wurtzite BeO (space group P63mc), +5.4% shear strain between [11-20] and [0001] by r²SCAN => mean distance to the nearest neighbour 1.630 Å, shortest distance from Be to its first shell of neighbours 1.630 Å, longest distance from Be to its first shell of neighbours 1.663 Å
Ni2GeSi (space group Pmc21) by r²SCAN+rVV10 => energy of formation -0.37 eV per atom
AcAg₂BS₄ (space group I222), uniaxial strain ∥ [100]: -3.6% by r²SCAN => lattice constant a 6.347 Å, lattice constant b 6.659 Å, lattice constant c 7.562 Å, density 6.046 g/cm³, mean distance to the nearest neighbour 2.234 Å, shortest distance from Ag to its first shell of neighbours 2.535 Å
CdHgC4N4Se3S (space group P1) by evGW0@r²SCAN => calculated band gap 4.41 eV
KLa₂NbO₆ (space group C2/m), biaxially strained by +3% in the (010) plane, cell otherwise fixed by evGW0@r²SCAN => calculated band gap 5.94 eV
TiPt₄Al (space group Cmmm), under biaxial strain of +2% in the (001) plane by PBEsol => calculated band gap 0.00 eV
Pt3InSb (space group P-6m2) by WC => density of states within about 0.2 eV of the Fermi level 0.502 states/eV per atom
Nb2CuGe (space group P4/mmm) by MACE-MPA-0 (machine-learned potential) => bulk modulus 186 GPa
ZnInF₆ (space group R-3) by PBEsol => energy of formation -2.03 eV per atom
AgNCO (space group P2₁/m) by rVV10 => lattice constant a 3.317 Å, lattice constant b 6.418 Å, lattice constant c 5.655 Å, density 4.135 g/cm³, mean distance to the nearest neighbour 1.432 Å, β of the conventional cell 90.70 ° [experiment: a = 5.474, b = 6.378, c = 3.417 Å (neutron powder diffraction, on the paper's own axes), density 4 g/cm³ (293 K)]
HfSSe (space group Pnma) by r²SCAN (remark: doubtful: two programs disagree under PBEsol) => mean distance to the nearest neighbour 2.624 Å
Ni₂CuAl (space group I4/mmm), under biaxial strain of -1% in the (001) plane by PET-OMat-S (machine-learned potential) => lowest optical phonon at the zone centre (negative if imaginary) 193.9 cm⁻¹
R-Nb₂O₅ (space group C2/m), [010], [001] shear strain component = +5.4% by PBEsol => lowest optical phonon at the zone centre (negative if imaginary) 118.5 cm⁻¹, mean electronic relative permittivity 5.251, long-wavelength refractive index (mean over directions) 2.292 [experiment: unstrained Nb2O5 (B, C2/c): refractive index 2.64 (at 632.8 nm)]
CuAgN₂C₂O₂ (space group C2/m) by RPA@r²SCAN (remark: doubtful: the cell and its end members may not have kept one structure) => energy of mixing from AgNCO and CuNCO in the Cmcm structure -3.018 meV/atom
MgCd4SeTe4 (space group Imm2), on the lattice of MgZn4SeTe4 by r²SCAN => mean distance to the nearest neighbour 2.620 Å, mean distance from the Cd site to its 4 nearest neighbours 2.645 Å
RbK₂Cu₃AsP (space group R3m) by PBEsol => energy of formation -0.29 eV per atom
In₄AlP₃Sb₂ (space group Imm2) by r²SCAN => volume 28.1 Å³ per atom
Hf₃NbC₂Si₂ (space group P3m1) by HSE06 (remark: doubtful: it includes the strain energy of another functional's geometry) => energy of formation -0.80 eV per atom
ZrGe (space group Cmcm) by SCAN => energy of formation -0.92 eV per atom
GaNbO₄ (space group P2/c) by PET-MAD-S 1.6 (machine-learned potential) => bulk modulus 203 GPa
Hg₇Se₂Te₅ (space group R3m) by PET-MAD-S 1.6 (machine-learned potential) (remark: without LO-TO splitting) => top optical phonon 160 cm⁻¹
Cu3N (space group Pm-3m) by HISS => volume 13.8 Å³ per atom [experiment: volume 13.87 Å³/atom (diffraction)]
Ca₂Zn₃Al (space group Cm) by PET-OMAD-S (machine-learned potential) => bulk modulus 49 GPa
SnSi₆C (space group P-42m), under biaxial strain of +1.2% in the (001) plane by MS2 => volume 18.8 Å³ per atom